Calculated properties

* garnet-type Co₃Al₂Si₃O₁₂: optB88-vdW compression modulus 175 GPa
* Mg₃Al₂Si₃O₁₂ garnet: AM05 compression modulus 161 GPa; vs lab value: bulk modulus 169 GPa (pyrope, 300 K)
* cubic strontium titanium trioxide (Pm3̄m, #221): DFT-r2SCAN compression modulus 190 GPa; vs lab value: bulk modulus 174.1 GPa (perovskite, cubic, 298 K, adiabatic, from single-crystal elastic constants, ultrasonic pulse)
* cubic K₂Hg(CN)₄ (potassium mercuricyanide) (Fd3̄m, #227): vdW-DF-cx compression modulus 16 GPa
* siderite (iron(II) carbonate) (R3̄c, #167): AM05, under hydrostatic pressure compression modulus 111 GPa; vs lab value: bulk modulus 120 GPa (siderite, 298 K)
* V₂GeC MAX phase: r2SCAN, Reuss's bound at 300 K compression modulus 188 GPa; vs lab value: bulk modulus 165 GPa (MAX phase)
* brucite MDH (P3̄m1, #164): DFT-PBE compression modulus 39 GPa; vs lab value: bulk modulus 39.6 GPa (brucite)
* Ca4GdO(BO3)3 (Cm): optB86b-vdW compression modulus 104 GPa
* hcp elemental cadmium: DFT-r2SCAN compression modulus 50 GPa; vs lab value: bulk modulus 47 GPa
* rock-salt caesium hydride: rVV10 compression modulus 12 GPa; vs lab value: bulk modulus 7.6 GPa (X-ray diffraction)
* rutile NiF2 (P42/mnm): PBEsol, Reuss's bound at 300 K, on the crystal relaxed again in that compression modulus 118 GPa; vs lab value: bulk modulus 120.71 GPa (rutile, 300 K, adiabatic, Hill average from single-crystal elastic constants, ultrasonic pulse)
* C15 lanthanum dialuminide, on the r2SCAN structure: RPA compression modulus 74 GPa; vs lab value: bulk modulus 69 GPa